GGA-PBEsol predicts that the (100) surface of In4GaPAs4 (I-4m2) (8.4 Å film) has an avg. NN distance r_NN of 2.544 Å, a slab thickness d between the centres of the outermost atoms of 6.947 Å and a minimum interatomic distance of 2.436 Å.

PBE+D3(BJ) gives a 2D sheet of HfZrS2Se2 (Cm, monoclinic) (1 layer) a cleavage energy of 0.41 J/m2.

GGA-PBEsol predicts that Na6MnCl8 (Fm-3m, cubic) has a B_0 of 22 GPa.

GGA-PBEsol gives a Sn-on-Al substitution (Sn_Al) in MgScAlO4 (R3m, rhombohedral) (under +0.5% of biaxial strain in the (0001) plane (on the ordered crystal's own axes), 1 in 4) (remark: doubtful) a net spin magnetic moment per cell of 0.122 μB and a maximum local spin moment of 0.026 μB.

r²SCAN predicts that YAl3N4 (Pmmm, orthorhombic) has a mass density of 4.663 g cm⁻³, an avg. NN distance r_NN of 2.071 Å, a lattice parameter a of 2.992 Å, a b-axis length of 4.437 Å, a cell parameter along the c axis of 6.060 Å and an average bond length from Al to its 6 closest atoms of 2.129 Å.

vdW-DF predicts that a 2D sheet of 2H-vanadium disulfide (1 layer) has a maximum local spin moment of 0.952 μB.

GGA-PBEsol gives HfTiO4 (P21/m) (remark: doubtful: it includes the strain energy of another functional's geometry) a ΔH_f of -3.23 eV/atom. In experiments on HfTiO4 (orthorhombic alpha-PbO2 type, disordered, Pbcn), the formation enthalpy is -2034 kJ/mol (powder, 298 K, oxide-melt solution calorimetry with tabulated oxide enthalpies).

GGA-PBEsol predicts that a (11-20)-oriented AgCuAl3 surface (P3m1, trigonal) (4.2 Å film) has an avg. NN distance r_NN of 2.551 Å, a slab thickness d between the centres of the outermost atoms of 2.464 Å and a minimum interatomic distance of 2.516 Å.